Crystal	Space group	Case	Functional	Volume [Å³ per atom]	lab value
BaNbS3	Pm-3m, no. 221	+0.5% biaxial strain in the (001) plane	PET-MAD-S 1.6 (machine-learned potential)	23	-
MoNi3	Pm-3n, no. 223	-	PBEsol	12	MoNi3 (Pmmn): volume 11.90 Å³/atom (diffraction)
Ir3Au5	P4/mmm	-	SevenNet-l3i5 (machine-learned potential)	17	-
Fr3RbBrCl3	Amm2, no. 38	-	HSE06	45	-